- Pb2GeSi7 (space group R3m): AM05 DOS within ~0.2 eV of E_F 0.107 states/eV per atom
- Mg2CdHg4Te7 (space group R3m, no. 160): DFT (r2SCAN) (remark: doubtful: the gap is so narrow that the bands may be inverted) electron effective mass m* 0.03 m_e
- YScTe (space group P4/nmm, no. 129): MACE-MPA-0 (machine-learned potential) ΔH_f -0.93 eV/atom
- TiPtNiZn (space group I-4m2, no. 119): MACE-MPA-0 (machine-learned potential) lowest zone-center optical phonon frequency (negative if imaginary) 118.1 cm⁻¹
- ZnPt2In (space group Cmcm, no. 63): hybrid DFT (HSE06) ΔH_f -0.63 eV/atom
- Ba2SrCa (space group F-43m, no. 216): DFT (r2SCAN) (remark: doubtful) mean carrier speed at the Fermi energy 2.086 10⁵ m/s
- SrNiGaGe2 (space group I4mm, no. 107): DFT (r2SCAN) room-temperature resistivity 18.5 μΩ cm
- In2Al3P5 (space group R3m, no. 160): DFT-PBEsol lowest zone-center optical phonon frequency (negative if imaginary) 42.89 cm⁻¹, direction-averaged optical dielectric constant 9.222, κ_L perpendicular to c at 300 K 34.89 W/m-K, long-wavelength refractive index n_∞ averaged over polarisation directions 3.037
- GaInS2 (space group R-3m, no. 166): TM ΔH_f -0.49 eV/atom
- MoTe2 (space group P-6m2, no. 187), ε_biax = +1% in the (0001) plane: rev-vdW-DF2 volume per atom 28.8 Å³ per atom [experiment: unstrained MoTe2 (P63/mmc): volume 24.96 Å³/atom (diffraction)]
- SrSnSeO6 (space group P312, no. 149): PBE0-1/3 lowest zone-center optical phonon frequency (negative if imaginary) 128.0 cm⁻¹
- Mg3ZnSe4 (space group Cmmm): DFT (r2SCAN) ΔH_f -1.21 eV/atom
- Mg2Te3O (space group P2_1, no. 4): DFT-PBEsol ΔH_f -0.97 eV/atom
- HfNb2O7 (space group Pa-3, no. 205), external pressure of 2 GPa: PET-MAD-S 1.6+D3(BJ) (machine-learned potential) volume per atom 17.7 Å³ per atom
- Fr2MoOI5 (space group I4mm, no. 107), -3% [110] uniaxial strain: hybrid DFT (HSE06) (remark: not the ground state) magnetization M 0.11 μ_B/atom
- Cu3PSe4 (space group P-43m, no. 215): rSCAN DOS within ~0.2 eV of E_F 0.333 states/eV per atom